Benchmark for C30H28S2 (P-1)

### Volume
| source | value | notes |
|---|---|---|
| measured | 9.23 Å³/atom | 123 K, diffraction |
| r2SCAN+rVV10 | 9.5 Å³/atom | calculated |